PBE+D3(BJ) gives a sheet of Bi2SSeTe (space group R3m) (3 layers) a cleaving energy of 0.46 J m⁻².

DFT (PBE) predicts that a (100)-oriented surface of AlGaO3 (space group Pmn2_1, No. 31) (10.7-Å-thick slab) (remark: doubtful: it includes the strain energy of another functional's geometry) has a surface energy γ of 1.11 J m⁻².

optB86b-vdW predicts that the (0001) surface of hcp Pd (space group P63/mmc) (6.8 Å film) has a surface energy γ of 1.67 J m⁻². Experimentally, Pd (fcc, Fm-3m) has a mean surface energy of 2.1 J/m².

PBEsol+D3 predicts that the neutral Al(Ga) defect in CuAu-ordered GaAlAs2 (space group P-4m2, No. 115) (64-atom host supercell) has a calculated maximum gap around the Fermi energy of 0.863 eV and a calculated energy gap between occupied and unoccupied states of 0.863 eV.

DFT (PBEsol) gives the Be(Al) defect (site 2 of 2) in Al3BN4 (space group P-42m, No. 111) (doped at 1 in 12, biaxially strained by +2.4% in the (001) plane) a lattice constant a of 4.296 Å, a c of 4.031 Å, an average bond length at the dopant site (4 nearest neighbors) of 1.840 Å and a volumetric strain based on volume per atom of -1.548 %.

HSE06@PBE gives spinel MgGa2O4 (space group Fd-3m) a calculated band gap Eg of 4.70 eV.

optB86b-vdW gives the Ga(Si) defect (site 2 of 4) in GeSi4C5 (space group P3m1, No. 156) (1 of 16 replaced) a calculated maximum gap around the Fermi energy of 1.411 eV and a calculated energy gap between occupied and unoccupied states of 0.000 eV.

DFT (PBEsol) gives a (100)-oriented surface of Ni2KSe2 (space group I4/mmm, No. 139) (7.7-Å-thick slab) a mean nearest-neighbor separation of 2.495 Å, a geometric slab thickness excluding atomic radii of 6.263 Å and a shortest interatomic contact of 2.234 Å.

PBE+D3(BJ) predicts that a sheet of 2H-PbI2 (space group P-3m1) (2 layers) (remark: without LO-TO splitting) has a top zone-centre optical mode of 124 cm-1.

MACE-MPA-0+D3(BJ) (machine-learned potential) predicts that ilmenite-type magnesium metastannate has an enthalpy of formation of -2.35 eV atom⁻¹.

DFT-LDA gives Fe substituting for Cu in AgCuAl6 (space group P4/mmm) (1 in 4) a ΔE_sub of -0.38 eV.

AM05 predicts that a neutral Ge vacancy (site 4 of 6) in Ge3C (space group P3m1) (32-atom cell) (remark: doubtful) has a density of electronic states g(E) within roughly 0.4 eV on either side of the Fermi level of 0.188 states/eV per atom.

r2SCAN meta-GGA predicts that the Se(Bi) defect in zinc-blende gallium bismuthide (25% Se doping) (remark: doubtful) has a density of electronic states g(E) within roughly 0.4 eV on either side of the Fermi level of 0.247 states/eV per atom.

DFT (PBEsol) gives InY2 (space group P6_3/mmc, No. 194) an average volume per atom of 27.2 Å^3/atom. As measured, it has a volume of 28.26 Å³/atom (diffraction).

HSE06@PBE predicts that the neutral V(Te) defect in Zn4TeSe3 (space group P-43m, No. 215) (32-atom host supercell) has a calculated maximum gap around the Fermi energy of 1.884 eV and a calculated energy gap between occupied and unoccupied states of 1.884 eV.

revPBE gives HgCd3STe2Se (space group Cm, No. 8) (remark: doubtful: it includes the strain energy of another functional's geometry) an E_mix (ref. Cd3HgSTe3 and Cd3HgSSe3, both R3m) of 7.466 meV/atom.